A15 V$_{3}$Sn ((111) in-plane biaxial strain of -1%) was studied in DFT (PBEsol) (remark: doubtful: the average over energy may be far from the value at the Fermi level itself, and can even change the other way), where its DOS within ~0.2 eV of E$_{F}$ equals 1.531 states/eV per atom.
ordered Mo$_{3}$Sn$_{0.5}$Ge$_{0.5}$ (space group P4/mmm, no. 123) was studied in DFT-LDA (remark: doubtful: it includes the strain energy of another functional's geometry), where its formation energy per atom equals 0.17 eV/atom.
La$_{6}$IrO$_{12}$ (space group R$\bar{3}$, no. 148) was studied in DFT (PBEsol), where its formation energy per atom equals -2.98 eV/atom.
ordered In$_{0.25}$Ga$_{0.5}$Al$_{0.25}$Sb (space group C2, no. 5) was studied in DFT (PBEsol), where its cell volume per atom equals 30.1 Å^3/atom.
Experiment gives C6H2Cl2O4 (P21/c) at ambient pressure a volume of 12.31 Å³/atom (100 K, diffraction). C$_{6}$H$_{2}$Cl$_{2}$O$_{4}$ (space group P2$_{1}$/c, no. 14) (P = 1.5 GPa) was studied in PBEsol+D3(BJ), where its cell volume per atom equals 10.6 Å^3/atom.
NaSrSbCl6 (space group P312) (on the lattice of NaCaSbCl6) was studied in DFT (PBEsol), where its elastic stiffness coefficient c$_{13}$ equals 18.06 GPa, its elastic stiffness coefficient c$_{33}$ equals 25.33 GPa, its elastic stiffness coefficient c$_{44}$ equals 8.85 GPa, its Poisson's ratio (Voigt–Reuss–Hill average) equals 0.362, its longitudinal sound speed in the polycrystalline material equals 3.368 km s⁻¹ and its shear sound speed (polycrystalline) equals 1.565 km s⁻¹.
Within SevenNet-0 (machine-learned potential), Ag$_{3}$SO$_{4}$F (space group P$\bar{4}$3m, no. 215) is found to have a Voigt–Reuss–Hill shear modulus of 2.25 GPa, a Young's modulus (Voigt–Reuss–Hill average) of 6.67 GPa, an elastic stiffness coefficient c$_{11}$ of 53.72 GPa, an elastic stiffness coefficient c$_{12}$ of 52.83 GPa, an elastic stiffness coefficient c$_{44}$ of 5.57 GPa and a Poisson's ratio (Voigt–Reuss–Hill average) of 0.479.
Within SevenNet-l3i5 (machine-learned potential), Sc5Co4Si (space group P4/mmm) is found to have an elastic stiffness coefficient c$_{44}$ of 22.13 GPa, a Poisson's ratio (Voigt–Reuss–Hill average) of 0.400, a longitudinal sound speed in the polycrystalline material of 5.285 km s⁻¹, a shear sound speed (polycrystalline) of 2.155 km s⁻¹ and a Debye characteristic temperature from elastic data of 288.9 K.
WMo2IrO8 (space group P2/m) was studied in DFT (PBEsol), where its formation energy per atom equals -1.68 eV/atom.
Within r2SCAN meta-GGA, Ga$_{3}$NAs$_{2}$ (space group Imm2, no. 44) is found to have a DOS within ~0.2 eV of E$_{F}$ of 0.020 states/eV per atom.
Within BEEF-vdW, Y4PbPTe2 (space group Imma) is found to have a formation energy per atom of -1.12 eV/atom.
AgPd$_{4}$Sn (space group F$\bar{4}$3m, no. 216) (cell parameters taken from AgCu$_{4}$Sn) was studied in SevenNet-l3i5 (machine-learned potential), where its Voigt–Reuss–Hill shear modulus equals 49.94 GPa, its Young's modulus (Voigt–Reuss–Hill average) equals 143.7 GPa, its elastic stiffness coefficient c$_{11}$ equals 418.6 GPa, its elastic stiffness coefficient c$_{12}$ equals 372.7 GPa, its elastic stiffness coefficient c$_{44}$ equals 83.49 GPa and its Poisson's ratio (Voigt–Reuss–Hill average) equals 0.438.